First-principles data

* nickel oxide Ni2O3 (R-3): r2SCAN+U maximum magnetic moment on an individual atom 1.55 Bohr magnetons, magnetisation μ0M 0.51 T, energy of the lowest non-ferromagnetic order relative to the ferromagnetic state 3.9 meV per magnetic atom
* BaB2S4 (Cc): PBE cell volume per atom 22 Å^3/atom [measured: volume 20.99 Å³/atom (diffraction)]
* strontium tin telluride SrSn3Te4 (P4/mmm): r2SCAN+rVV10 formation energy from the elements -0.7 eV atom⁻¹
* stibnite Sb2S3: r²SCAN ε∞ (r2SCAN) 11.16 [measured: electronic permittivity 7.2 (orthorhombic, in the basal plane)]
* sodium silver manganese chloride NaAg4Mn2Cl12 (P-1): r2SCAN+U+rVV10 cell volume per atom 23 Å^3/atom
* Al2SiO2N2 (R3m): r²SCAN calculated density 3.85 g/cm3, energy relative to competing phases 133 meV per atom, cohesive energy of the solid 6.05 eV atom⁻¹ [measured: Al2SiO2N2 (β, P63/m): density 3.045 g/cm³ (calculated from lattice parameters)]
* HgAu2S4 (P-1): r2SCAN+rVV10 calculated density 7.60 g/cm3, energy relative to competing phases 99 meV per atom, cohesive energy of the solid 2.97 eV atom⁻¹
* ullmannite-type IrSbSe: r2SCAN+rVV10 net spin moment 0.0 μB per atom